Simulation summary

1. hexagonal LaZr2Zn6 (P6/mmm): DFT-PBE magnetic moment 0.0 μB/atom
2. ScFeSi (Pnma): DFT (r2SCAN) density 4.64 g/cc, energy relative to competing phases -7 meV atom⁻¹, cohesive energy Ec 5.06 eV/atom, density of states at the Fermi level 0.41 per eV per atom
3. tetragonal TlCu4S3 (P4/mmm): r²SCAN+rVV10 ΔHf -0.3 eV/atom
4. orthorhombic K2Ag4Cr3O12 (Cmcm): r²SCAN+U ΔHf -1.4 eV/atom
5. tetragonal MnF4 (I41md): r²SCAN+U spin polarisation of the current along its most favourable direction 0.0 %, maximum altermagnetic splitting ΔE_max 0.00 eV, average altermagnetic (AM) splitting of opposite-spin bands 0.000 eV, energy of the lowest non-altermagnetic order relative to the lowest altermagnetic order -6.5 meV per magnetic atom
6. cubic YOs2(111) (Fd-3m): DFT (r2SCAN) surface formation energy 2.1 J/m^2
7. trigonal Li2TmMg6 (P-31m): DFT (r2SCAN) (remark: 4f moments left out; the magnetic order is undecided) magnetic moment 0.0 μB/atom
8. tetragonal NaSnTeI (P4/mmm): r²SCAN+rVV10 ΔHf -0.9 eV/atom
9. calcite-type CoCO3: DFT (r2SCAN) average volume per atom 9 Å³/atom; vs observed: volume 9.39 Å³/atom (diffraction)
10. rhombohedral MnCl2 (R-3m): DFT-PBE magnetic moment 0.0 μB/atom
11. LiCrVF6 (P-31c): r²SCAN+rVV10 ΔHf -3.2 eV/atom
12. hexagonal Gd2Mn2Cl (P63/mmc): r²SCAN+rVV10 average volume per atom 22 Å³/atom